First-principles data

With PET-OMAD-S (machine-learned potential), we obtain for Ge11Sn (Cm) (remark: without LO-TO splitting) a highest phonon wavenumber at q = 0 (without LO–TO splitting) of 278 cm-1.
Calculations on CsCl-type CuY with PBE (remark: without LO-TO splitting) yield a highest phonon wavenumber at q = 0 (without LO–TO splitting) of 147 cm-1.
With PBEsol+D3, we obtain for LuNaS2 (R-3m) (+1.2% shear, axes [1-100] and [11-20]) (remark: without LO-TO splitting) a highest phonon wavenumber at q = 0 (without LO–TO splitting) of 293 cm-1.
Calculations on an atomically thin sheet of GeSb2Se4 with PBE (remark: without LO-TO splitting) yield a highest phonon wavenumber at q = 0 (without LO–TO splitting) of 213 cm-1.
With EAM (force field), we obtain for PdPt2Fe (P4/mmm) (remark: not the ground state; without LO-TO splitting) a highest phonon wavenumber at q = 0 (without LO–TO splitting) of 219 cm-1.
With PET-OMAD-S (machine-learned potential), we obtain for Ti3TaSi4 (Pmmm) (remark: without LO-TO splitting) a highest phonon wavenumber at q = 0 (without LO–TO splitting) of 394 cm-1.
Calculations on Al2Cu5Rh (R-3m) with PET-OMAD-S (machine-learned potential) (remark: without LO-TO splitting) yield a highest phonon wavenumber at q = 0 (without LO–TO splitting) of 306 cm-1.
With r2SCAN+rVV10, we obtain for NbTiC2 (P4/mmm) (remark: without LO-TO splitting) a highest phonon wavenumber at q = 0 (without LO–TO splitting) of 624 cm-1.
With MACE-MPA-0 (machine-learned potential), we obtain for Ru2BiTiO6 (R3) (remark: without LO-TO splitting) a highest phonon wavenumber at q = 0 (without LO–TO splitting) of 556 cm-1.
With MACE-MPA-0 (machine-learned potential), we obtain for Ba2CsAsCl2 (P-6m2) (+2.25% uniaxial deformation along [11-20], cell otherwise fixed) (remark: without LO-TO splitting) a highest phonon wavenumber at q = 0 (without LO–TO splitting) of 150 cm-1.
Calculations on Ga3LuO6 (Cm) with PBE (remark: without LO-TO splitting) yield a highest phonon wavenumber at q = 0 (without LO–TO splitting) of 750 cm-1.
Calculations on TaYC2 (R-3m) with PBEsol (remark: without LO-TO splitting) yield a highest phonon wavenumber at q = 0 (without LO–TO splitting) of 676 cm-1.
With PBE, we obtain for ordered Cd0.5Zn0.5Te (R3m) (biaxially strained by -3.6% in the (0001) plane, cell otherwise fixed) (remark: without LO-TO splitting) a highest phonon wavenumber at q = 0 (without LO–TO splitting) of 180 cm-1.
Measurements on unstrained H2CdO2 (P-3m1) find a highest zone-centre phonon of 3607 cm⁻¹ (powder, infrared absorption). Calculations on beta-H2CdO2 (-1.5% strain applied along the [0001] axis) with PBE+D3(BJ) (remark: without LO-TO splitting) yield a highest phonon wavenumber at q = 0 (without LO–TO splitting) of 3683 cm-1.
With PBEsol, we obtain for rock-salt LaP (Fm-3m) (biaxially strained by +2.4% in the (001) plane, cell otherwise fixed) (remark: without LO-TO splitting) a highest phonon wavenumber at q = 0 (without LO–TO splitting) of 182 cm-1.
Calculations on Cd2SeTe (P3m1) with bond-order (force field) (remark: without LO-TO splitting) yield a highest phonon wavenumber at q = 0 (without LO–TO splitting) of 215 cm-1.
Calculations on rock-salt ScS (Fm-3m) (+1.5% biaxial strain in the (110) plane) with PBEsol (remark: without LO-TO splitting) yield a highest phonon wavenumber at q = 0 (without LO–TO splitting) of 323 cm-1.
Calculations on Al4GaP4As (R3m) (P = 6 GPa) with r²SCAN (remark: without LO-TO splitting) yield a highest phonon wavenumber at q = 0 (without LO–TO splitting) of 508 cm-1.
With r²SCAN, we obtain for Sn2CGe (P-4m2) (remark: without LO-TO splitting) a highest phonon wavenumber at q = 0 (without LO–TO splitting) of 480 cm-1.
Experimentally, unstrained GaN (P63mc) has a highest zone-centre phonon of 692 cm⁻¹ (300 K, inelastic x-ray scattering). Calculations on GaN ((10-10) in-plane biaxial strain of +1.6%) with PBE (remark: without LO-TO splitting) yield a highest phonon wavenumber at q = 0 (without LO–TO splitting) of 630 cm-1.
Calculations on ordered Sc0.5In0.5N (P-3m1) with MACE-MPA-0 (machine-learned potential) (remark: without LO-TO splitting) yield a highest phonon wavenumber at q = 0 (without LO–TO splitting) of 575 cm-1.
Calculations on Ti2HfBa3O9 (Amm2) with MACE-MPA-0 (machine-learned potential) (remark: without LO-TO splitting) yield a highest phonon wavenumber at q = 0 (without LO–TO splitting) of 766 cm-1.
Calculations on MoW2Si6 (C222) with PBEsol (remark: without LO-TO splitting) yield a highest phonon wavenumber at q = 0 (without LO–TO splitting) of 422 cm-1.
Calculations on Hf3Ge3N8 (R-3m) with PET-OMAD-S (machine-learned potential) (remark: without LO-TO splitting) yield a highest phonon wavenumber at q = 0 (without LO–TO splitting) of 786 cm-1.
Calculations on MoW2O9 (P4/mmm) with PET-OMat-S (machine-learned potential) (remark: without LO-TO splitting) yield a highest phonon wavenumber at q = 0 (without LO–TO splitting) of 945 cm-1.
With PBE, we obtain for CaPbTi2O6 (Pmm2) (remark: without LO-TO splitting) a highest phonon wavenumber at q = 0 (without LO–TO splitting) of 757 cm-1.
Calculations on HgCdMg4As4 (Pm) with PBEsol (remark: without LO-TO splitting) yield a highest phonon wavenumber at q = 0 (without LO–TO splitting) of 275 cm-1.
With rVV10, we obtain for ordered W0.5Mo0.5Se2 (P-6m2) (remark: without LO-TO splitting) a highest phonon wavenumber at q = 0 (without LO–TO splitting) of 330 cm-1.
Calculations on FeCaOS (Pmmm) with MACE-MPA-0 (machine-learned potential) (remark: without LO-TO splitting) yield a highest phonon wavenumber at q = 0 (without LO–TO splitting) of 353 cm-1.
With PBEsol, we obtain for an atomically thin sheet of WSSe (remark: without LO-TO splitting) a highest phonon wavenumber at q = 0 (without LO–TO splitting) of 419 cm-1.
Calculations on Li5NaCl6 (C2/m) with PET-MAD-S 1.6 (machine-learned potential) (remark: without LO-TO splitting) yield a highest phonon wavenumber at q = 0 (without LO–TO splitting) of 395 cm-1.
With PBEsol, we obtain for θ-TaN (+2.4% uniaxial deformation along [1-100], cell otherwise fixed) (remark: without LO-TO splitting) a highest phonon wavenumber at q = 0 (without LO–TO splitting) of 531 cm-1.